DFT results

scheelite LiLuF4 by revPBE -> C33 138 GPa, C44 34.4 GPa, C66 23.4 GPa
PrAlO3 [R-3c] by LDA -> enthalpy of formation -3.6 eV/atom
K2AgVS4 [Fddd] by r²SCAN0 -> calculated smallest direct band-gap energy E_g,dir 3.39 eV
chalcopyrite AgInSe2 by RPBE -> a-axis length 6.300 Å, lattice constant c 12.208 Å [experiment: a = 6.102, c = 11.69 Å (chalcopyrite, 298 K)]
fluorite-type PbF2 by LDA (remark: without LO-TO splitting) -> ω_max(Γ) 260 1/cm [experiment: highest zone-centre phonon = 257 cm⁻¹ (300 K, Raman scattering)]
trigonal Li2ZrF6 by r2SCAN (remark: the highest of several in any direction) -> ω_LO(Γ) 633 1/cm
huntite-type GdFe3(BO3)4 by r2SCAN -> cohesive energy (E_c) 6.24 eV/atom
NaNO2 [Imm2] by BEEF-vdW -> volume per atom 14 Å3/atom [experiment: volume = 13.92 Å³/atom (diffraction)]
BaGa4Se7 [Pc] by LDA -> a-axis length 7.528 Å, lattice constant b 6.417 Å, lattice constant c 14.428 Å, lattice parameter β 121.20 ° [experiment: a = 7.625, b = 6.511, c = 14.702 Å (X-ray diffraction, on the paper's own axes)]
zinc-blende BeS [F-43m], on the r2SCAN structure by G0W0@HSE06 -> calculated band gap E_g 5.0 eV [experiment: band gap = 5.5 eV]
CaTa4O11 [P6322] by r2SCAN -> volume per atom 13 Å3/atom [experiment: volume = 12.84 Å³/atom (diffraction)]
NaOsO3 [Pnma] by PBE0 -> C33 286 GPa, C44 79.2 GPa, C66 83.1 GPa